DFT results

We ran LDA on Hf₂VB₆ [R3̄m] and found that its longitudinal speed of sound in a polycrystal is 7.892 km/s, its transverse speed of sound in a polycrystal is 5.013 km/s and its elastic Debye temperature is 790.4 K.
We ran Tersoff (force field) on BeO [P42/mnm] and found that its volume is 8 Å³ per atom. Measurements on it find a volume of 6.97 Å³/atom (diffraction).
When MgZnO₂ [R3m] (-0.75% (0001) biaxial strain) is calculated with PBEsol, the transverse speed of sound in a polycrystal is 3.081 km/s and the elastic Debye temperature is 455.1 K.
We ran PBEsol on A15 V₃Sn and found that its density of states within about 0.2 eV of the Fermi level is 1.454 states/eV per atom, its elastic constant C11 is 224.3 GPa, its elastic constant C12 is 156.9 GPa and its elastic constant C44 is 4.40 GPa.
When Lu [P6₃/mmc] (+3% (0001) biaxial strain) is calculated with PBE, the volume is 31 Å³ per atom. Experimentally, unstrained Lu (P63/mmc) has a volume of 29.69 Å³/atom (diffraction).
We ran PBEsol on ZnO (remark: without LO-TO splitting) and found that its highest zone-center phonon frequency is 532 cm⁻¹. In experiments on it, the highest zone-centre phonon is 551.7 cm⁻¹ (single crystal, 10 K, inelastic neutron scattering).
When Cs₂AgBiCl₆ double perovskite is calculated with WC (remark: doubtful: it includes the strain energy of another functional's geometry), the formation energy is -1.4 eV per atom.
When Nb₂MoRu [P4/mmm] is calculated with r2SCAN, the formation energy is -0.3 eV per atom.
When NaAg₂ [Fd3̄m] (+1.5% (001) biaxial strain) is calculated with MACE-MPA-0 (machine-learned potential), the energy relative to the unstrained cell is 1.709 meV/atom and the mean in-plane stress, positive in tension is 0.810 GPa.
We ran PBEsol on TiCoAg2 [P4mm] and found that its volume is 15 Å³ per atom.
When GaInP2 [P3m1] is calculated with PBE0@PBE, the calculated smallest direct gap is 2.067 eV. Experiment gives GaInP2 (alloy, F-43m) a band gap of 1.9 eV (295 K).
We ran PBE0@PBE on GeSiC₂ [R3m] ((0001)-plane biaxial strain: +3%, cell clamped out of plane) and found that its calculated smallest direct gap is 3.360 eV.
We ran r2SCAN on monoclinic NaN₃ (remark: doubtful) and found that its formation energy is -0.2 eV per atom. As measured, NaN3 (R-3m) has a formation enthalpy of 21.25 kJ/mol (298 K).
We ran PBEsol on Au₂InSn [P6̄m2] (remark: doubtful; without LO-TO splitting) and found that its highest zone-center phonon frequency is 158 cm⁻¹.
We ran PBE on AgAu [P3m1] and found that its volume is 18 Å³ per atom.
When WMoIrPt [Pmm2] is calculated with PBEsol, the bulk modulus is 336 GPa.